| Compound | Symmetry | observed | Method | Result |
|---|---|---|---|---|
| Zr2Te | P4/nmm, #129 | - | DFT-PBEsol | theoretical band-gap energy 0.00 eV |
| Mo3MgB8 | Fmmm, #69 | - | DFT-r2SCAN | bulk modulus K 279 GPa |
| ordered Hg0.5Cd0.5Te0.2S0.8 | P21, #4 | - | r2SCAN+rVV10 | net spin moment 0.00 Bohr magnetons per atom |
| Sc4Mg3O6N2 | I4/mmm, #139 | - | DFT-r2SCAN | formation energy -2.95 eV per atom |
| (11-26) Cu3Mg surface | R-3m, #166 | - | DFT-r2SCAN | work function φ 4.19 eV |
| In2O3 | Pbcn, #60 | In2O3 (Ia-3): bulk modulus 184 GPa (powder, synchrotron XRD in diamond anvil cell at room temperature) | DFT-r2SCAN | bulk modulus K 183 GPa |
| LiSrYMg3N4 | Pc | - | DFT-r2SCAN | bulk modulus K 107 GPa |
| Sm4CdZnPd2O12 | P-1 | - | DFT-r2SCAN | crystallographic density Dx 7.92 g/cm3; energy relative to the most stable decomposition products 15 meV atom⁻¹ |